Simulation summary

tetragonal CaZnSn2P4 (I-4) was studied in G0W0 with spin-orbit coupling, where its computed band-gap energy equals 1.51 eV. Within HSE06, NaGeBrF2 (P21/m) is found to have a computed band-gap energy of 4.89 eV. orthorhombic Li2VO2N (Cmcm) was studied in r2SCAN+rVV10, where its computed band-gap energy equals 2.66 eV. Within HSE06, rhombohedral Li2LuSbS4 (R-3m) is found to have a computed band-gap energy of 1.71 eV. CaTlP (P4/nmm) was studied in r2SCAN+rVV10, where its computed band-gap energy equals 0.00 eV. tetragonal BeGeAs2 (I-42d) was studied in HSE06, where its computed band-gap energy equals 1.29 eV. monoclinic InBrF2 (C2/m) was studied in optB86b-vdW, where its computed band-gap energy equals 2.56 eV. When GaSe (P-6m2) is measured, the band gap is 1.91 eV (spectroscopic ellipsometry). Within DD-r2SCANH with spin-orbit coupling, hexagonal GaSe (P-6m2) is found to have a computed band-gap energy of 2.18 eV.